{"compound": "Zr2S", "space_group": "No. 194", "system": "uniaxially strained by +1.5% along [0001]", "method": "HSE", "volume [Å³ per atom]": 20.3}
{"compound": "TiAl3-type Pd3In", "space_group": "No. 139", "system": "uniaxially strained by +1.5% along [110]", "method": "r²SCAN", "volume [Å³ per atom]": 16.0}
{"compound": "ordered Cd0.2Zn0.8Se", "space_group": "No. 119", "method": "PET-MAD-S 1.6 (machine-learned potential)", "heat of formation [eV atom⁻¹]": -0.84}
{"compound": "Mn2RhB2", "space_group": "Cmmm", "method": "PBEsol+DMFT", "largest screened d-shell local moment in the paramagnetic phase [μB]": 2.384, "max. d-shell μ_inst [μB]": 2.892}
{"compound": "Ti3Mo3PtAl", "space_group": "No. 146", "method": "GGA-PBEsol", "bulk elastic modulus [GPa]": 202}
{"compound": "B2 PdCu", "system": "16 GPa", "experimental value": "PdCu (Pm-3m) at ambient pressure: volume 13.34 Å³/atom (diffraction)", "method": "MEAM (force field)", "volume [Å³ per atom]": 11.8}
{"compound": "Ba2BiTaO6", "space_group": "No. 12", "method": "LDA", "heat of formation [eV atom⁻¹]": -2.94}
{"compound": "Ni6Ga4AlTl", "space_group": "I4/mmm", "method": "GGA-PBEsol", "lowest optical-branch frequency at the BZ center (negative for an imaginary mode) [cm-1]": 50.41}
{"compound": "Ba2InO3F", "space_group": "No. 129", "system": "biaxially strained by +2% in the (001) plane, cell otherwise fixed", "method": "GGA-PBEsol", "strain energy Es [meV atom⁻¹]": 8.606, "mean in-plane stress σ∥ (positive = tensile) [GPa]": 3.847}
{"compound": "BaZnCu", "space_group": "No. 187", "method": "LDA", "density of electronic states g(E) within roughly 0.2 eV on either side of the Fermi level [states/eV per atom]": 0.612, "mean Fermi velocity ⟨vF⟩ [10⁵ m/s]": 5.697}
{"compound": "ordered Cd0.6Mg0.4Se0.2Te0.8", "space_group": "No. 119", "method": "GGA-PBEsol", "volume [Å³ per atom]": 32.3}
{"compound": "CaPb4S5", "space_group": "No. 87", "method": "HSE", "calculated band gap [eV]": 1.61}